Simulation summary

DFT (PBE) gives HfTa5N6 [P-31m, #162] a calculated bandgap energy of 0.00 eV. DFT (PBE) gives SrMn6B4 [P-3m1] a lattice constant a of 5.757 angstrom and a c-axis length of 5.080 angstrom. DFT (PBEsol) gives ordered ZnS0.5Se0.5 [R-3m, #166] a density of states within about 0.2 eV of the Fermi energy of 0.261 states/eV per atom, a Fermi velocity averaged over the Fermi surface of 3.928 10⁵ m/s, a G_VRH of 43.07 GPa, a Young's modulus (Voigt–Reuss–Hill average) of 111.5 GPa, an elastic tensor component C11 of 145.5 GPa and an elastic tensor component C12 of 66.31 GPa. DFT (PBEsol) predicts that ordered Ga0.5Al0.5P [R3m, #160] (-3.6% biaxial strain in the (0001) plane, other dimensions held) has a mean nearest-neighbour distance of 2.300 angstrom, a shortest Ga–X distance (X in the first shell) of 2.295 angstrom and a longest center-to-vertex distance in the Ga coordination polyhedron of 2.318 angstrom. DFT (PBEsol) predicts that CuSn3 [C2/m, #12] has a lattice constant a of 6.796 angstrom, a b-axis lattice constant of 3.262 angstrom, a c-axis length of 8.281 angstrom, a crystal density of 7.679 g/cm^3, a mean nearest-neighbour distance of 2.780 angstrom and a β (conventional cell) of 98.64 deg. r2SCAN meta-GGA gives InS [Pnnm] (started as Pnnm) a calculated minimum direct band gap of 2.161 eV. Experimentally, InS (Pnnm) has a smallest direct gap of 2.44 eV (single crystal, 300 K, optical measurements). PBE+D3(BJ) gives ordered Ba0.5Sr0.5F2 [P4/mmm, #123] (+2% biaxial strain in the (100) plane, other dimensions held) a strain-induced change in total energy of 5.931 meV per atom and an average in-plane stress (tensile positive) of 2.537 GPa. WC predicts that Ga2AlPAs2 [P3m1] has an orientationally averaged effective hole mass (harmonic average) of 0.136 m₀. DFT (PBEsol) predicts that an atomically thin sheet of Hf3TaS6Se2 has a density of states within about 0.2 eV of the Fermi energy of 0.287 states/eV per atom. DFT (PBEsol) predicts that AlBN2 [P3m1, #156] (-1.5% biaxial strain in the (0001) plane) has a mean atomic volume of 8.0 A^3/atom. HSE06@PBE gives 2H-SnS2 [P-3m1] (+2.25% shear strain between [11-20] and [0001]) (remark: doubtful: the k-points may have missed a band edge, or a crossing of bands) a calculated bandgap energy of 2.04 eV. In the lab, SnS2 (P-3m1) shows a band gap of 2.28 eV (single crystal, p-type, halogen-free vapor transport, 5% excess sulfur). DFT (PBEsol) predicts that MnCoPdNi [Pmmm] (-0.5% biaxial strain in the (001) plane) has a longest center-to-vertex distance in the Co coordination polyhedron of 2.578 angstrom and a strain perpendicular to the (001) plane of 0.477 %. PW91 gives WNiSi4 [R-3m, #166] (at 2.5 GPa) (remark: doubtful) a density of states within about 0.2 eV of the Fermi energy of 0.201 states/eV per atom. rev-vdW-DF2 gives hexagonal BN (+1.6% uniaxial strain along [11-20]) (remark: without LO-TO splitting) a highest Γ-point phonon frequency of 1325 1/cm. In the lab, unstrained BN (hexagonal, AA' stacking, P63/mmc) shows a highest zone-centre phonon of 1367 cm⁻¹ (infrared spectroscopy). GLLB-SC predicts that tetragonal ZrO2 has a calculated bandgap energy of 7.20 eV. Measurements on it find a band gap of 5.8 eV (tetragonal). optB88-vdW gives ScBiSe2Te [R3m, #160] a formation enthalpy of -0.98 eV atom⁻¹.